Calculated properties

With PBEsol, we obtain for CsCrTe₂ (cesium chromium telluride) (#160) (-0.5% equibiaxial strain in (0001)) an average in-plane stress (σ_xx + σ_yy)/2 (tensile > 0) of -0.362 GPa.
Calculations on Pb2Sn2STe3 (P4mm) with PET-OMat-S (machine-learned potential) yield a wavenumber of the lowest-lying optical phonon at the Brillouin zone centre (negative if imaginary) of -108.5 cm-1.
With HSE06, we obtain for layered perovskite Rb₂NiF₄ (UUD spin structure) a magnetic moment per atom of 0.10 Bohr magnetons per atom.
With r2SCAN, we obtain for BaTeCl (C2/m) an average distance from the Te site to its first coordination shell of 2.770 Å.
Calculations on a sheet of VOCl (+4.8% biaxial strain in its plane) with WC yield a theoretical band gap of 0.00 eV.
As measured, unstrained CO2 (Pa-3) has a volume of 14.82 Å³/atom (150 K, diffraction). Calculations on carbon dioxide (CO₂) (#60) (-0.75% equibiaxial strain in (100)) with rVV10 yield a volume per atom of 14.1 A^3/atom.
Calculations on In₂GeS (#31) with PBEsol yield a formation energy per atom of -0.23 eV per atom.
With PBEsol, we obtain for Sr3V2Se7 (I4/mmm) (at 1.5 GPa) a relative change in volume ΔV/V_0 of -2.477 %.
Calculations on Ti₅Mo₄Ni intermetallic (#123) with EAM (force field) yield a bulk modulus of 161 GPa.
With HSEsol+SOC, we obtain for RbRhS₂ (rubidium rhodium sulfide) (#160) (at the lattice parameters of CsRhS₂) a theoretical band gap of 2.13 eV.
With PBEsol, we obtain for In3GaAs2Sb2 (Fmm2) a lattice parameter a of 8.731 Å, a length of lattice vector b of 8.776 Å, a cell length c of 12.39 Å, a theoretical density of 5.652 g/cm^3, an average nearest-neighbor distance ⟨d_NN⟩ of 2.597 Å and a minimum first-shell distance around In of 2.654 Å.
With HSE03, we obtain for Ag5Pd3 (P2/m) a theoretical band gap of 0.00 eV.
Calculations on Ca₂CdO₃ (calcium cadmium oxide) (#164) with MACE-MPA-0 (machine-learned potential) yield a bulk modulus of 109 GPa.
With GAM, we obtain for HfRuRhIn intermetallic (#215) a volume per atom of 17.0 A^3/atom.
With PET-OMat-S (machine-learned potential), we obtain for Cu₃AsTe₄ (#121) (+4.5% shear deformation between [110] and [001]) a strain energy E_s of 3.494 meV per atom and a shear component of the stress tensor of 0.896 GPa.
With HSE06+D3, we obtain for C₁₄H₁₈Au₂Cl₄N₂ (#12) (-0.75% equibiaxial strain in (001)) a theoretical band gap of 2.65 eV.
Calculations on CaPt2Au4 (I4/mmm) (+1.2% uniaxial strain along [110]) with r2SCAN yield a lattice parameter a of 6.927 Å, a cell length c of 5.437 Å, a theoretical density of 15.51 g/cm^3, an average nearest-neighbor distance ⟨d_NN⟩ of 2.790 Å, a minimum first-shell distance around Pt of 2.719 Å and a maximum distance from Pt to its first-shell neighbors of 2.857 Å.
With PBEsol, we obtain for Fe₅SnAl₄ intermetallic (#123) (at the lattice parameters of Fe₅GaAl₄) a magnetic moment per atom of 0.24 Bohr magnetons per atom.
With MACE-MPA-0 (machine-learned potential), we obtain for Ti₃Cu₇ intermetallic (#12) a formation energy per atom of 0.00 eV per atom.
With HSE06, we obtain for Li₇Al intermetallic (#2) an electronic DOS in a window of about ±0.2 eV centered on the Fermi energy of 0.304 states/eV per atom.
With OFR2, we obtain for BaMoAsO₆ (#162) an electronic DOS in a window of about ±0.4 eV centered on the Fermi energy of 0.226 states/eV per atom, a degree of spin polarisation around E_F of 81.77 % and a largest on-site spin moment of 0.845 μB.
Calculations on In4Ga2N3As3 (P3m1) (+2.25% biaxial strain in the (0001) plane) with PET-OMat-S (machine-learned potential) yield a volume per atom of 21.2 A^3/atom.
With r2SCAN, we obtain for YSc₂P₃ (yttrium scandium phosphide) (#139) an electronic DOS in a window of about ±0.2 eV centered on the Fermi energy of 0.091 states/eV per atom.
Calculations on ordered Sn₀.₆Si₀.₁Ge₀.₃ (#44) (under 0.5 GPa) with r2SCAN yield a volume per atom of 29.5 A^3/atom.